Be2Na2AsSb in P-6m2, hexagonal | GGA-PBEsol | V/N: 20.7 Å3/atom
ilmenite-type silver bismuthate, -2.4% biaxial strain in the (0001) plane | GGA-PBE | calculated band gap: 0.00 eV; vs measured: unstrained AgBiO3 (R-3): optical gap 0.87 eV (diffuse reflectance)
PbHfO3 (lead hafnium oxide) in R3m, rhombohedral, +2% biaxial strain in the (0001) plane, other dimensions held | PET-OMat-S (machine-learned potential) | energy difference ΔE with respect to the unstrained lattice: 11.81 meV per atom | mean biaxial stress (tension positive): 6.201 GPa
Si5C3Ge2 in Imm2, orthorhombic, at 3 GPa | DFT-LDA | average DOS within approximately ±0.2 eV of the Fermi level: 0.186 states/eV per atom
Cs6OCl4 in R-3c, rhombohedral, +1.6% uniaxial strain along [11-20] | GGA-PBEsol | V/N: 37.6 Å3/atom; vs measured: unstrained Cs6OCl4 (R-3c): volume 38.18 Å³/atom (diffraction)
Ni2Pt in I4/mmm, tetragonal | WC | total magnetic moment per atom: 0.50 μB/atom
AlMo2Zr3N6 in P3m1, trigonal, -1.5% uniaxial strain along [0001] | GGA-PBEsol | cell length a: 2.978 Å | unit cell dimension c: 16.62 Å | mass density: 7.503 g/cm³ | mean distance to the closest neighbouring atom: 2.175 Å | min. N–1NN distance: 2.035 Å | longest N–X distance (X = first-shell neighbor): 2.283 Å
2H-CuScO2 in P63/mmc | PBE0 | calculated band gap: 4.54 eV; vs measured: CuScO2 (phase not stated): band gap 3.5 eV
Sn2V in P6_222, hexagonal | GGA-PBEsol | total magnetic moment per atom: 0.16 μB/atom
SrZrO3 (strontium zirconium trioxide) in P4mm, tetragonal | DFT-LDA (remark: doubtful: it includes the strain energy of another functional's geometry) | formation energy: -3.82 eV atom⁻¹; vs measured: SrZrO3 (Pnma): formation enthalpy -1778.2 kJ/mol (298 K)
MoC2 in P6_222, hexagonal | rSCAN | calculated band gap: 0.00 eV
VTiP2 in Imm2, orthorhombic, +1.6% biaxial strain in the (010) plane | GGA-PBE | longest P–X distance (X = first-shell neighbor): 2.508 Å | out-of-plane strain normal to (010): -1.475 %
MnCoAs4 in P2/m, -2% biaxial strain in the (001) plane | GGA-PBEsol | average DOS within approximately ±0.2 eV of the Fermi level: 0.364 states/eV per atom | spin polarization near EF: -54.76 % | maximum atom-resolved spin moment: 0.578 μ_B | energy difference ΔE with respect to the unstrained lattice: 13.86 meV per atom | mean biaxial stress (tension positive): -7.740 GPa
CuAg3I4 in R-3m, rhombohedral | GGA-PBE | V/N: 27.8 Å3/atom
ZnSnO2 in P4/nmm | MACE-MPA-0 (machine-learned potential) (remark: doubtful: it includes the strain energy of another functional's geometry) | formation energy: -1.30 eV atom⁻¹
PHF2 in P212121, +2% biaxial strain in the (001) plane | r²SCAN+D3(BJ) | V/N: 12.6 Å3/atom
Zn2PbSeTe2 in Cm, monoclinic | SCAN (remark: doubtful: it includes the strain energy of another functional's geometry) | formation energy: -0.40 eV atom⁻¹
LiCu7O4 in C2/m | GGA-PBEsol | electron band mass: 2.67 m_e
Cu5S2Se2Te in R3m, rhombohedral | PET-OMat-S (machine-learned potential) (remark: without LO-TO splitting) | maximum zone-center phonon frequency (no LO-TO splitting): 315 cm⁻¹
PbSe (lead monoselenide), two-dimensional crystal | GGA-PBEsol | average in-plane Young's modulus of the sheet: 53.05 N/m
NaCl-type rubidium bromide | DFT-LDA | V/N: 37.1 Å3/atom; vs measured: volume 40.65 Å³/atom (diffraction)
CuI2 (copper diiodide) in P4/mmm, tetragonal | MACE-MPA-0 (machine-learned potential) (remark: doubtful: it includes the strain energy of another functional's geometry) | formation energy: -0.05 eV atom⁻¹
ReMoO6 in P4/mmm, +2% biaxial strain in the (001) plane | PET-MAD-S 1.6 (machine-learned potential) | V/N: 13.9 Å3/atom
SnGe3S4 in Pm, on the lattice of SnGe3Se4 | GGA-PBE (remark: doubtful) | hole effective mass (harmonic mean over directions): 0.760 m_e
α-anhydrous magnesium chloride in R-3m, rhombohedral | DFT-LDA | V/N: 20.9 Å3/atom; vs measured: volume 21.88 Å³/atom (diffraction)
CoMnNa2As2 in P-4m2, tetragonal | GGA-PBEsol (remark: doubtful) | formation energy: -0.33 eV atom⁻¹
In3Sn2 in Fmmm, +1.6% biaxial strain in the (001) plane | SevenNet-0 (machine-learned potential) (remark: doubtful: it relaxed to a cell whose proportions differ from the given one's by over 8%) | V/N: 27.7 Å3/atom
Ru3CoSi8 in Pmmm, orthorhombic | GGA-PBE | V/N: 14.5 Å3/atom
NaCl-type lithium iodide | r2SCAN meta-GGA | melting temperature: 582.5 K; vs measured: melting point 742 K (evaluated literature value)
CaNi2Cr2O8 in P1 | r2SCAN meta-GGA | calculated k-mesh bandgap (can be wider than the actual bandgap, values under 0.1 eV given as 0): 0.00 eV
SrSi6N8 in Imm2, -4.5% uniaxial strain along [001], other dimensions held | PET-OMat-S (machine-learned potential) | energy difference ΔE with respect to the unstrained lattice: 27.36 meV per atom | uniaxial stress (+ tensile, − compressive): -16.42 GPa
Ti2HfPb3O9 in Pm, monoclinic | GGA-PBEsol (remark: doubtful) | electron band mass: 1.01 m_e